Simulation summary

formula	symmetry	system	functional	remark	result	observed
Zn2Y3Si4	C2/m	(001) slab, film 15.7 angstroms in thickness	HSE06	-	theoretical electronic band gap 0.00 eV	-
Rh3W	P63/mmc	substitutional Sr on the Rh site (SrRh), substitution level 1/18	r2SCAN	-	DOS within ~0.4 eV of EF 0.737 states/eV per atom	-
ordered Cd0.75Hg0.25Te	Amm2	substitutional In on the Hg site (InHg), substitution level 1/4	r2SCAN	-	lattice parameter a 4.688 Å; cell parameter along the b axis 9.305 Å; unit-cell edge length c 13.10 Å; average bond length at the dopant site (4 nearest neighbors) 2.906 Å; relative variation of the volume per atom 1.079 %	-
Ta2NiO6	P42/mnm	-	PBEsol	-	max. atomic spin moment ms 1.539 Bohr magnetons	ordered moment 1.6 μB (for Ni, 1.5 K, neutron powder diffraction)
Y2Fe2CSi2	C2/m	-	r2SCAN	-	DOS within ~0.4 eV of EF 0.440 states/eV per atom; GH 87.65 GPa; E_VRH 215.2 GPa; Poisson's ratio from the Hill-averaged bulk and shear moduli 0.228; longitudinal sound velocity vl (polycrystalline) 6.696 km/s; isotropic aggregate VS 3.976 km/s	-
Ti2C	I41/amd	substitutional Sn on the Ti site (SnTi), substitution level 1/16	PBEsol	-	DOS within ~0.4 eV of EF 0.557 states/eV per atom	-
MnPtSe4	C2/m	-	r²SCAN+rVV10	not the ground state	net spin moment 0.51 Bohr magnetons per atom	-
GaZn2LiS4	I-42m	substitutional Cd on the Zn site (CdZn), substitution level 1/8	DD-r²SCANH	-	theoretical widest band gap in the vicinity of the Fermi level 4.306 eV; theoretical gap between the highest occupied and lowest unoccupied levels 4.306 eV	-
ordered ZrSe1.5Te0.5	-	two-dimensional crystal	HISS	-	electron affinity χ 4.98 eV	-
PdIn2	Fm-3m	(111) surface, 7.3 Å film	r2SCAN	doubtful	DOS within ~0.2 eV of EF 0.450 states/eV per atom	-
9M-IrBaO3	-	substitutional N on the O site (NO) (site 1 of 6), substitution level 1/18	PBEsol	-	DOS within ~0.4 eV of EF 0.463 states/eV per atom; spin polarisation in the vicinity of the Fermi level -2.98 %; M_tot per cell 0.649 Bohr magnetons; max. atomic spin moment ms 0.157 Bohr magnetons	-
BaTl2S2	R-3m	-	rev-vdW-DF2	-	mean atomic volume 31.3 Å3/atom	-
Ga6Y	P4/nbm	-	mBEEF	-	DOS within ~0.4 eV of EF 0.167 states/eV per atom	-
Ag2CaGeF8	Cmmm	(010) slab, film 3.8 angstroms in thickness	r2SCAN	-	theoretical electronic band gap 2.78 eV	-
Mo	-	-	TPSS	-	DOS within ~0.4 eV of EF 0.683 states/eV per atom	-
Al3InO6	Cm	-	PBEsol	-	electron effective mass m* 0.34 m_e	-
Ti4HfSe8Te2	P-3m1	-	rVV10	-	DOS within ~0.4 eV of EF 0.473 states/eV per atom	-
Al3Cu2La	P6/mmm	neutral Al on the Cu site (AlCu), 72-atom supercell, referenced to the pure elements	r2SCAN	-	defect formation energy 0.59 eV	-
Na4GeO4	P-1	substitutional H on the O site (HO) (site 2 of 4), substitution level 1/16	HSE06	-	substitutional energy 5.62 eV	-
CuCaSb	P63/mmc	substitutional Bi on the Ca site (BiCa), substitution level 1/8	PET-MAD-S 1.6 (machine-learned potential)	-	substitutional energy 3.51 eV	-
VBaF6	R-3m	(11-20) slab, film 7.4 angstroms in thickness	HSE06	-	mean nearest-neighbour distance 1.948 Å; film thickness (nucleus to nucleus) 6.424 Å; closest atom–atom distance 1.784 Å	-
Ga2CuPdCa	I-4m2	(100) slab, film 6.4 angstroms in thickness	PBEsol	-	WF 3.87 eV	-
Fe3Pt2Pd	P4/mmm	-	PBEsol	-	lowest q = 0 optical phonon frequency ν_opt (minus sign if imaginary) 68.40 cm^-1	-
Ge2Sb4STe7	Cm	neutral Te monovacancy (VTe) (site 2 of 7), 42-atom supercell	rVV10	-	average outward breathing displacement of the defect's nearest neighbours -0.312 Å; largest displacement magnitude among host-lattice atoms 0.473 Å	-